DFT results

Within rev-vdW-DF2, the elementary step N2H4* → NH2NH* + H* on CH2CHCH2-covered Rh(111) with 2.0 preadsorbed CH2CHCH2 per nm² (1.01 nm² cell) (remark: not checked against measurements) is found to have an energy of reaction with all species adsorbed separately of -0.46 eV.
Within ωB97M(2)//PBE0-D3(BJ), the gas-phase reaction HfCp2Cl2 → HfCpCl2 + Cp (remark: not checked against measurements) is found to have a molar reaction enthalpy at 298 K of 403.8 kJ mol⁻¹.
Within rev-vdW-DF2, an ordered monolayer of the thiol C12H10S (R-SH → RS* + H*, R = biphenyl-4-yl, H* on a surface anion) on pristine (001) facet of monoclinic-phase WO3 (1.84 molecules per nm², 1 per cell) (remark: this kind of calculation missed its lab check; such changes were mostly too negative; protons moved, so the layer isn't quite the equation's product) is found to have a surface-dipole contribution to the work function change on coating (vacuum-level step, no band bending) of -1.25 eV.
Within r2SCAN+rVV10, wurtzite Al0.67Sc0.33N alloyed with Y at 8.33% of the cation sites (stress-free, one quasi-random Al28Sc16Y4N48 cell) is found to have a mean Born effective charge of Al, ⊥ c of 2.67 e, a mean Born dynamical charge of Al along [0001] or [001] (c axis) of 2.75 e, a mean Born effective charge of Sc, ⊥ c of 3.01 e, a mean Born dynamical charge of Sc along [0001] or [001] (c axis) of 3.28 e, a mean Born effective charge of Y, ⊥ c of 3.20 e and a mean Born dynamical charge of Y along [0001] or [001] (c axis) of 3.37 e.
Within LAK + Boltzmann transport with a constant mean free path, Li2MgIn (Fm-3m) (r2SCAN structure) (remark: the same calculation in r2SCAN missed its lab check) is found to have an apparent Hall density at T = 295 K based on the magnitude of the average RH of 5.27 ×10²² cm⁻³ and a μ_Hall/ℓ (T = 295 K, MFP ℓ in nm) of 1.02 cm2/V·s.
gaseous Pt(MeCp)2 was studied in PBE0-D3(BJ), where its shortest Pt–C bond distance between the central atom and a ligand equals 2.102 Å, its upper end of the range of central Pt to ligand C distances equals 2.774 Å, its q_IAO of the central Pt equals 0.63 e and its q_Bader(Pt), central atom equals 0.28 e.
an intermediate of the gas-phase silylation Rh(cod)Cp + SiH4 → Rh(SiH3)(cod) + CpH (singlet, whose only reacting bonds are the old Rh-C and the new Rh-Si; cod: 1,5-cyclooctadiene) was studied in ωB97X-D3(BJ), where its interatomic distance R(Rh-C) for the bond cleaved during the reaction equals 2.15 Å, its Rh–C Mayer BO (bond cleaved in the reaction) equals 1.03, its interatomic distance R(H-Si) for the bond cleaved during the reaction equals 2.15 Å, its H–Si Mayer BO (bond cleaved in the reaction) equals 0.21, its d(Rh–Si) for the bond formed by the reaction equals 2.28 Å and its Rh-Si Mayer bond order (bond formed by the reaction) equals 0.91.
a single Cu adatom on Co(0001) with Zr in a quarter of its top layer was studied in r2SCAN+rVV10 (remark: not checked against measurements; the added element's arrangement is assumed), where its adatom migration barrier for hopping in the most favourable direction equals 0.743 eV.
Within DFT-r2SCAN, an O atom (bonded to 2 In, 1 Ga and 1 Zn; 2.71 Å from the defect) at an O vacancy (charge 0; the missing O was bonded to 2 In and 1 Ga; nearest metals In at 1.9 Å, In at 1.9 Å, Ga at 3.0 Å, In at 3.1 Å and Ga at 3.5 Å) in am-InGaZnO4 (remark: such values missed their lab check; a learned potential made the glass) is found to have a ¹⁷O quadrupolar coupling constant C_Q of 4.87 MHz and a quadrupolar asymmetry parameter ηQ of 0.35.
One impact of a neutral 30 eV Ar atom on (0001) facet of a graphite crystal (incident along the normal, aimed at a point 0.1 Å from the middle of the widest gap between the top atoms, on a line that passes 1.32 Å from C at the top and 1.36 Å from C at the top, slab at 0 K, depths below the host's highest atom, negative above it) was studied in r2SCAN molecular dynamics (remark: one trajectory, not a mean), where its projectile's kinetic energy 1.1 fs into the simulation equals 30.01 eV, its projectile's kinetic energy 6.5 fs into the simulation equals 29.53 eV, its projectile's kinetic energy 12 fs into the simulation equals 26.11 eV, its projectile's kinetic energy 18.4 fs into the simulation equals 13.62 eV, its projectile's kinetic energy 20 fs into the simulation equals 10.02 eV and its projectile's kinetic energy 43.9 fs into the simulation equals 1.62 eV.
Within rev-vdW-DF2//r2SCAN+rVV10, TiF4/α-Al2O3(0001) (clean surface) (coverage 0.73 per nm², intact) (remark: not checked against measurements; partly dissociated, with a bond stretched by over 18%) is found to have an electronic adsorption energy ΔE_ads, exothermic negative of -3.98 eV.
wurtzite Al0.67Sc0.33N with Ca on 2.08% of the cation sites and O on 2.08% of the anion sites (stress-free, one quasi-random Al31Sc16CaN47O cell, uniform polarization reversal through the layered hexagonal structure) was studied in r2SCAN+rVV10 (remark: this method missed its lab check; real films switch at far lower fields), where its intrinsic coercive field from the maximum slope of the switching path, forward equals 12.2 MV/cm and its Ec (intrinsic, max. path slope, backward) equals 12.4 MV/cm.
Within HSE06-D3//r2SCAN+rVV10, the TiF4/m-HfO2(-111) adsorption system, fluorinated surface with 18.3 fluorine atoms/nm² (coverage 0.76 per nm², intact) (remark: not checked against measurements; the surface is metastable, as it has a lower form; a bond of the surface opens) is found to have an electronic adsorption energy ΔE_ads, exothermic negative of -1.01 eV.
the reaction SiOC(CH3)(CHC(CH3)(O))* → acac* + Si* on Si-terminated MnP-type RhSi(011) (axes b < a < c) (acac: acetylacetonate) was studied in RPBE//rev-vdW-DF2, where its Ea from the adsorbed reactant equals 0.54 eV.
Ag segregated to the coincidence interface between Cu(111) and Al-terminated wurtzite AlN(0001) (substituting for Cu 3.2 Å from the interface plane, one solute atom per 0.72 nm², matched at 13:9 surface cells, rotated by 13.9°, AlN strained by -2.2% and -2.2%) was studied in DFT-r2SCAN (remark: not checked against measurements; an idealized interface, with no sites tried inside the AlN), where its segregation energy relative to a substitutional site in bulk Cu (negative = favorable segregation) equals -0.11 eV.
gaseous ScCl3(OH2) (name: aquatrichloroscandium) was studied in binary-encounter-Bethe (BEB) theory on Hartree-Fock orbitals with an ωB97M-V threshold (remark: not checked against measurements; Hartree-Fock's electronic state may differ from DFT's), where its Maxwellian electron-impact ionization rate coefficient at Te = 2 eV equals 2.4e-16 m³/s, its Maxwellian electron-impact ionization rate coefficient at Te = 3 eV equals 2.5e-15 m³/s, its Maxwellian electron-impact ionization rate coefficient at Te = 5 eV equals 1.8e-14 m³/s and its Maxwellian electron-impact ionization rate coefficient at Te = 10 eV equals 1e-13 m³/s.
Within DFT-r2SCAN, an extra Zn atom in amorphous CaMgSi2O6 (charge 0, mean over cells' lowest sites) (remark: this method missed its lab check; a learned potential made the glass) is found to have a distance between Zn and the closest atom of 2.02 Å.
Within transition-state theory on RPBE//r2SCAN+rVV10, the etch step *TiI + *I → TiI2(g) (the Ti is an adatom, and takes I from the terrace) on Ti(0001) with 0.8 I per nm² on its terrace (1.19 nm² cell) (remark: not checked against measurements; its electronic state is in doubt; r2SCAN+rVV10's magnetism here may be an artefact; the products lie above the transition state; the saddle may be that of another motion) is found to have a log10 of the rate constant for crossing the barrier (in s⁻¹) at 25 °C of 10.8, a log10 of the rate constant for crossing the barrier (in s⁻¹) at 250 °C of 11.5 and a log10 of the rate constant for crossing the barrier (in s⁻¹) at 600 °C of 11.8.
polar o-ZrO2 with 6.25% of the cations replaced by Mg and 3.12% of the O sites left vacant as compensation (stress-free, one quasi-random Zr30Mg2O62 cell, uniform polarization reversal with oxygen crossing the cation planes, through Pbcm) was studied in HSE06 on r2SCAN+rVV10 geometries (remark: not checked against measurements), where its polarisation switching barrier equals 160.2 meV per formula unit.
Within rev-vdW-DF2 on r2SCAN+rVV10 geometries, one Ti atom on free-standing pristine monolayer 1T-PtS2 (remark: the same calculation in r2SCAN+rVV10 missed its lab check; may not be converged) is found to have a saddle-point energy for permeation relative to the free atom of -4.21 eV.
the Σ11 (113)[1-10] symmetric tilt grain boundary in diamond-cubic Ge was studied in DFT-r2SCAN (remark: not checked against measurements), where its GB energy equals 0.406 J m⁻² and its interfacial excess volume per unit area equals 0.55 Å.
Within binary-encounter-Bethe (BEB) theory on Hartree-Fock orbitals with an ωB97M-V threshold, gaseous SnCl3(OEt) (name: trichloro(ethoxo)tin) (remark: not checked against measurements) is found to have a total electron ionization (EI) cross-section maximum of 18.6 Å² and an incident electron energy at maximum ionization cross section of 75 eV.
Within DFT-PBEsol, substitutional Ti at the Al site in an amorphous Al2O3 stack between TiN(001) electrodes (2.0 Å from the electrode's outer plane at interface 1, at a site bonded to 4 O, 8.6×10¹³ per cm²) (remark: one site in one model; the defect moves or rebonds away from this site) is found to have a ΔN_Bader of the electrode due to the defect (positive for electrons gained) of 0.03 and a Q_Bader(Ti) of 1.91 e.
An interstitial N atom in dizirconium silicide (I4/mcm, no. 140) was studied in RPBE + defect scattering theory (remark: not checked against measurements), where its orientationally averaged specific residual resistivity (dilute limit) equals 46.5 μΩ cm per at.%.
AlCl3 adsorbed on bare AlN(10-10) (coverage 1.08 per nm², intact) was studied in HSE06-D3//r2SCAN+rVV10 (remark: not checked against measurements; counts from the monomer, though the vapour can be largely dimers; at best metastable, as a reacted form is lower in r2SCAN+rVV10), where its electronic adsorption energy ΔE_ads, exothermic negative equals -4.66 eV.
the gas-phase reaction Zr(tBu)4 → ZrH(tBu)3 + Me2C=CH2 was studied in PBE0-D3(BJ) (remark: not checked against measurements), where its ΔH^‡(298 K), single step equals 144.4 kJ mol⁻¹ and its single-step entropy of the transition state relative to the reactants at 298 K and 1 bar equals -5 J/(mol K).
lattice diffusion of Ni in fcc Cu was studied in RPBE (remark: the same calculation in r2SCAN missed its lab check), where its migration energy of the Ni–vacancy pair on Cu sites equals 0.99 eV.
Within DFT-r2SCAN, Al substituting for Sc at the metastable form of the coincidence interface of Al3Sc(111) with N-terminated wurtzite AlN(000-1) (one antisite atom per 1.16 nm², matched at 4:13 surface cells, rotated by 13.9°, AlN strained by 3.2% and 3.2%) (remark: not checked against measurements; an idealized interface, with no sites tried inside the AlN; the clean interface may be only metastable) is found to have a solute segregation energy to the energetically preferred site from a substitutional site in bulk Al3Sc (negative if bound) of -2.12 eV.
Experimentally, SrAg2Si2 (I4/mmm) has a = 4.38, c = 10.48 Å. Within DFT-r2SCAN, SrAg2Si2 (I4/mmm) is found to have a unit-cell parameter a of 4.3863 Å and a unit-cell edge length c of 10.4971 Å.
Within r2SCAN on r2SCAN+rVV10 geometries, an S atom (in FS; bonded to F, and to 3 W of the surface) of reacted SF6 (split into FS (on W) and 5 × F (on W)) on clean W(110) (coverage 0.88 per nm²) (remark: other products may be lower) is found to have an atoms-in-molecules (AIM) charge on S in the ground state of -0.24 e, a Bader atomic charge q(S) in the core-hole final state, hole charge counted of -0.29 e and a number of electrons gained by the adsorbate on core-hole formation from Bader analysis, which overestimates the charge transfer of 0.98.
silicon dangling bond backed by one germanium, one oxygen and one silicon atom near the interface of HfO2/SiO2 on Si0.75Ge0.25(001) strained to the silicon lattice (0.6 Å into the Si0.75Ge0.25 from interface 1, the upper (001) face of Si0.75Ge0.25 against SiO2, total charge 0, reaction: Si-H + HCl → Si-Cl + H2) was studied in DFT-r2SCAN (remark: one path at one site in one model; an end point may not be fully relaxed; not checked against measurements), where its energy of the initial state with respect to a lone neutral passivated site and a free HCl molecule equals -0.72 eV, its E(TS) w.r.t. isolated passivated site (q = 0) + gas-phase HCl equals 1.91 eV, its energy of the final configuration relative to an isolated uncharged passivated centre and one HCl molecule in vacuum equals -0.25 eV and its asymptotic reaction energy (separated reactants to separated products) equals -0.47 eV.
Within CCSD(T)//ωB97X-D3(BJ), the gas-phase dissociative ionization e⁻ + GaHMeCl → GaHCl + CH3⁺ + 2 e⁻ (remark: not checked against measurements) is found to have a thermodynamic threshold (T = 0 K) of 13.04 eV.